L12 YbIn$_3$ by r²SCAN+D4 => longitudinal wave velocity v$_l$ 3.36 km/s, transverse elastic wave velocity 1.98 km/s, characteristic Debye temperature Θ 226 K
lutetium nickel carbide LuNiC$_2$ in No. 38 by r²SCAN+D4 => longitudinal wave velocity v$_l$ 5.92 km/s, transverse elastic wave velocity 3.45 km/s, characteristic Debye temperature Θ 502 K; vs experimental value: LuNiC2 (monoclinic CDW superstructure, Cm): Debye temperature 500 K (single crystal, calorimetric, low temperature specific heat)
chalcopyrite AgGaS2 in I-42d by r²SCAN+D4 => longitudinal wave velocity v$_l$ 4.52 km/s, transverse elastic wave velocity 2.02 km/s, characteristic Debye temperature Θ 242 K; vs experimental value: Debye temperature 255 K
indium selenide In$_4$Se$_3$ in No. 58 by revPBE+D3 => longitudinal wave velocity v$_l$ 3.13 km/s, transverse elastic wave velocity 1.75 km/s, characteristic Debye temperature Θ 190 K; vs experimental value: longitudinal speed of sound 3.15 km/s (polycrystal, ultrasonic measurement), transverse speed of sound 1.81 km/s (polycrystal, ultrasonic measurement), Debye temperature 198 K (from elastic constants, ultrasonic pulse-echo)
chalcopyrite CuFeS$_2$ by revPBE => longitudinal wave velocity v$_l$ 4.94 km/s, transverse elastic wave velocity 2.39 km/s, characteristic Debye temperature Θ 301 K; vs experimental value: longitudinal speed of sound 4.72 km/s (tetragonal chalcopyrite, ceramic, 300 K, ultrasonic 5 MHz transducer), transverse speed of sound 2.536 km/s (tetragonal chalcopyrite, ceramic, 300 K, ultrasonic 5 MHz transducer), Debye temperature 294 K (chalcopyrite)
rock salt RbBr by LAK => longitudinal wave velocity v$_l$ 2.88 km/s, transverse elastic wave velocity 1.54 km/s, characteristic Debye temperature Θ 139 K; vs experimental value: longitudinal speed of sound 2.58 km/s (B1, polycrystal), transverse speed of sound 1.37 km/s (B1, polycrystal), Debye temperature 134 K (NaCl type, calorimetric)
PrNi5 in P6/mmm by DFT (LDA) => longitudinal wave velocity v$_l$ 5.43 km/s, transverse elastic wave velocity 2.81 km/s, characteristic Debye temperature Θ 397 K; vs experimental value: Debye temperature 230 K (hexagonal)
alpha-GaTe by optB88-vdW => longitudinal wave velocity v$_l$ 2.83 km/s, transverse elastic wave velocity 1.64 km/s, characteristic Debye temperature Θ 165 K; vs experimental value: Debye temperature 158 K (monoclinic)
hexagonal close-packed Zr by DFT (PBEsol) => longitudinal wave velocity v$_l$ 4.61 km/s, transverse elastic wave velocity 2.20 km/s, characteristic Debye temperature Θ 260 K; vs experimental value: longitudinal speed of sound 4.65 km/s (polycrystal, 293 K), transverse speed of sound 2.361 km/s (polycrystal, ultrasonic interferometry), Debye temperature 290 K (calorimetric, limit T to 0 K)
neodymium nickel boride Nd$_3$Ni$_{13}$B$_2$ in No. 191 by DFT (PBEsol) => longitudinal wave velocity v$_l$ 5.56 km/s, transverse elastic wave velocity 2.98 km/s, characteristic Debye temperature Θ 423 K; vs experimental value: Debye temperature 285.9 K (from data over 0.3-300 K)
hcp Zn in P63/mmc by optB86b-vdW => longitudinal wave velocity v$_l$ 4.13 km/s, transverse elastic wave velocity 2.35 km/s, characteristic Debye temperature Θ 304 K; vs experimental value: longitudinal speed of sound 4200 m/s (typical value), transverse speed of sound 2.4 km/s (isotropic), Debye temperature 240 K (calorimetric, average over temperature range)
CuInTe2 in I-42d by PBE+D3 => longitudinal wave velocity v$_l$ 3.54 km/s, transverse elastic wave velocity 1.80 km/s, characteristic Debye temperature Θ 192 K; vs experimental value: longitudinal speed of sound 3.516 km/s (polycrystal, 295 K, ultrasonic pulse-echo), transverse speed of sound 1.853 km/s (polycrystal, 295 K, ultrasonic pulse-echo), Debye temperature 195 K (calorimetric, specific heat)
rock salt LaN by AM05 => longitudinal wave velocity v$_l$ 5.58 km/s, transverse elastic wave velocity 3.13 km/s, characteristic Debye temperature Θ 394 K; vs experimental value: Debye temperature 300 K (calorimetric)
rutile-type NiF$_2$ by DFT (r2SCAN) => longitudinal wave velocity v$_l$ 6.16 km/s, transverse elastic wave velocity 2.97 km/s, characteristic Debye temperature Θ 435 K; vs experimental value: longitudinal speed of sound 6.147 km/s (rutile, 300 K, isotropic Hill average from single-crystal elastic constants, ultrasonic pulse), transverse speed of sound 3.088 km/s (rutile, 300 K, isotropic Hill average from single-crystal elastic constants, ultrasonic pulse), Debye temperature 461.9 K (rutile, 300 K, from elastic constants, from Hill average sound velocities at room temperature, ultrasonic pulse)
spinel LiTi2O4 in Fd-3m by vdW-DF2 => longitudinal wave velocity v$_l$ 7.77 km/s, transverse elastic wave velocity 4.37 km/s, characteristic Debye temperature Θ 644 K; vs experimental value: Debye temperature 685 K (spinel, 10 K, calorimetric, specific heat T^3 term)
GGG (Gd$_3$Ga$_5$O$_{12}$) by BLYP => longitudinal wave velocity v$_l$ 6.01 km/s, transverse elastic wave velocity 3.35 km/s, characteristic Debye temperature Θ 477 K; vs experimental value: longitudinal speed of sound 6.4 km/s (garnet, single crystal, 293 K, Hill average of single-crystal constants, adiabatic, ultrasonic pulse), transverse speed of sound 3.529 km/s (garnet, single crystal, 298 K, Hill average of single-crystal constants, adiabatic, ultrasonic pulse), Debye temperature 515 K (garnet, from elastic constants)